Calculations on ZnSnO2 [P4mm, #99] with PBE+D3(BJ)+U yield a static dielectric constant ε_0 of 11.6.
Calculations on Al5Ga3N8 [P-4] (-3.6% biaxial strain in the (100) plane) with DFT (PBE) yield a total energy per atom referenced to zero strain of 26.38 meV atom⁻¹ and an average in-plane stress (tensile positive) of -11.08 GPa.
Calculations on titanium nitride (uniaxial strain ∥ [001]: +1%) with DFT-LDA yield a total density of states (TDOS) at E_F of 0.395 states/eV per atom, a ⟨v_F⟩ of 7.500 10⁵ m/s, a total energy per atom referenced to zero strain of 1.869 meV atom⁻¹ and an applied uniaxial stress (σ > 0 for tension) of 6.214 GPa.
Calculations on Ta2Nb2WC5 [R-3m, #166] with PET-MAD-S 1.6 (machine-learned potential) yield a cell volume per atom of 11.0 A^3/atom.
In the lab, LaOCl (P4/nmm) shows a static permittivity of 10.8 (nanostructure, along c). With DFT (PBE), we obtain for tetragonal lanthanum oxychloride [P4/nmm, #129] a static dielectric constant ε_0 of 17.8.
Calculations on Co2PdNiGe4 [Pm, #6] (uniaxial strain ∥ [010]: +2%) with revTPSS yield a calculated band gap E_g of 0.00 eV.
Calculations on Ba2TaIrO6 [P4/mmm] (+3% biaxial strain in the (001) plane) with DFT (r2SCAN) yield a relative change in the (001) interplanar spacing of -1.194 %.
Calculations on Sc2TaNbN4 [P3m1] (at 2.5 GPa) with DFT (PBE) yield a density of states N(E) averaged over approximately E_F ± 0.4 eV of 0.121 states/eV per atom.
With DFT (PBEsol), we obtain for CdMnSe2 [C2/m, #12] ((010) plane strained biaxially by -0.5%) a cell volume per atom of 20.7 A^3/atom.
Calculations on rock-salt ZrN [Fm-3m] (+1.5% biaxial strain in the (001) plane) with DFT (PBEsol) (remark: without LO-TO splitting) yield a top zone-centre optical mode of 511 cm^-1.
With DFT-LDA, we obtain for W3VSe4Te4 [P3m1, #156] a calculated band gap E_g of 0.00 eV.
Calculations on anti-K2NiF4-type Sr4Sb2O with SevenNet-l3i5 (machine-learned potential) yield a cell volume per atom of 31.1 A^3/atom.
With MACE-MPA-0 (machine-learned potential), we obtain for LuGa2AlO6 [R3, #146] a Hill shear modulus of 79.69 GPa, a VRH-averaged elastic modulus E of 207.9 GPa, an elastic stiffness constant C11 of 322.8 GPa, an elastic stiffness constant C12 of 153.9 GPa, an elastic stiffness constant C13 of 99.44 GPa and an elastic stiffness constant C33 of 266.5 GPa.
Calculations on Hf3NbFe8 [P3m1, #156] with LAK yield a net magnetization of 1.29 μB per atom.
Calculations on HfZr4C2O3 [R-3m, #166] with SevenNet-0 (machine-learned potential) yield a cell volume per atom of 12.7 A^3/atom.
Calculations on LaLuSi2O7 [C2, #5] (+2.25% shear, axes [100] and [010]) with DFT (PBE) (remark: doubtful) yield a directionally averaged hole effective mass (harmonic mean) of 1.950 m0.